With r²SCAN+rVV10, we obtain for BSF (Amm2) a shear modulus of 13.4 GPa, a Young's modulus of 33.7 GPa, a Poisson ratio of 0.26, a density of 2.02 g/cm³, a hydrostatic bulk modulus of 12.1 GPa and a universal anisotropy index of 19.
With r2SCAN, we obtain for YAlSn2 (P4/mmm, No. 123) a shear modulus of 27.7 GPa, a Young's modulus of 73.0 GPa, a Poisson ratio of 0.32, a density of 6.20 g/cm³, a hydrostatic bulk modulus of 66.9 GPa and a universal anisotropy index of 0.48.
Calculations on Cs2SnTe2Se (C2/m, No. 12) with r²SCAN+rVV10 yield a shear modulus of 5.3 GPa, a Young's modulus of 13.7 GPa, a Poisson ratio of 0.30, a density of 4.50 g/cm³, a hydrostatic bulk modulus of 10.5 GPa and a universal anisotropy index of 5.0.
Calculations on ZrFeAl3 (Pnma) with r2SCAN yield a shear modulus of 66.4 GPa, a Young's modulus of 165 GPa, a Poisson ratio of 0.25, a density of 4.62 g/cm³, a hydrostatic bulk modulus of 108 GPa and a universal anisotropy index of 0.26.
With r2SCAN, we obtain for Sc4Pd3Ge (R-3m, No. 166) a shear modulus of 32.2 GPa, a Young's modulus of 88.1 GPa, a Poisson ratio of 0.37, a density of 6.56 g/cm³, a hydrostatic bulk modulus of 112 GPa and a universal anisotropy index of 0.58.
With r2SCAN, we obtain for Na4Al3Si3O12Br (P-43n) a shear modulus of 30.5 GPa, a Young's modulus of 78.2 GPa, a Poisson ratio of 0.28, a density of 2.47 g/cm³, a hydrostatic bulk modulus of 59.5 GPa and a universal anisotropy index of 0.17.
Calculations on Sr2AgSb (Fm-3m, No. 225) with r²SCAN+rVV10 yield a shear modulus of 25.4 GPa, a Young's modulus of 62.5 GPa, a Poisson ratio of 0.23, a density of 5.49 g/cm³, a hydrostatic bulk modulus of 38.3 GPa and a universal anisotropy index of 0.09.
Calculations on AgRhF6 (P2_1/c, No. 14) with r2SCAN yield a shear modulus of 12.1 GPa, a Young's modulus of 31.7 GPa, a Poisson ratio of 0.31, a density of 4.84 g/cm³, a hydrostatic bulk modulus of 27.1 GPa and a universal anisotropy index of 8.1.
With r2SCAN, we obtain for Sc3Mg2Zr (P4/mmm, No. 123) a shear modulus of 33.4 GPa, a Young's modulus of 83.6 GPa, a Poisson ratio of 0.25, a density of 3.21 g/cm³, a hydrostatic bulk modulus of 56.6 GPa and a universal anisotropy index of 2.6.
When CaIrO3 (Cmcm) is measured, the bulk modulus is 181 GPa (single crystal, single-crystal compression to 8 GPa). With r2SCAN, we obtain for CaIrO3 (P6322) a shear modulus of 44.6 GPa, a Young's modulus of 118 GPa, a Poisson ratio of 0.33, a density of 6.89 g/cm³, a hydrostatic bulk modulus of 110 GPa and a universal anisotropy index of 1.4.
With r2SCAN, we obtain for Zr2CN (C2/c, No. 15) a shear modulus of 183 GPa, a Young's modulus of 440 GPa, a Poisson ratio of 0.20, a density of 6.88 g/cm³, a hydrostatic bulk modulus of 247 GPa and a universal anisotropy index of 0.03.
With r2SCAN, we obtain for Co6Al5Si (Cmmm) a shear modulus of 129 GPa, a Young's modulus of 316 GPa, a Poisson ratio of 0.23, a density of 6.39 g/cm³, a hydrostatic bulk modulus of 193 GPa and a universal anisotropy index of 0.34.
With r2SCAN, we obtain for Ca2Mn2P2N (C2/m, No. 12) a shear modulus of 45.5 GPa, a Young's modulus of 112 GPa, a Poisson ratio of 0.23, a density of 3.70 g/cm³, a hydrostatic bulk modulus of 70.1 GPa and a universal anisotropy index of 0.31.
With r2SCAN, we obtain for Sr3Cu4Si4 (Immm) a shear modulus of 41.6 GPa, a Young's modulus of 105 GPa, a Poisson ratio of 0.26, a density of 4.77 g/cm³, a hydrostatic bulk modulus of 73.2 GPa and a universal anisotropy index of 0.10.
Calculations on ThPd2Si2 (I4/mmm, No. 139) with r2SCAN yield a shear modulus of 68.3 GPa, a Young's modulus of 179 GPa, a Poisson ratio of 0.31, a density of 9.32 g/cm³, a hydrostatic bulk modulus of 154 GPa and a universal anisotropy index of 0.24.
Calculations on VCoGe (Pnma) with r2SCAN yield a shear modulus of 97.4 GPa, a Young's modulus of 244 GPa, a Poisson ratio of 0.25, a density of 7.79 g/cm³, a hydrostatic bulk modulus of 162 GPa and a universal anisotropy index of 0.18.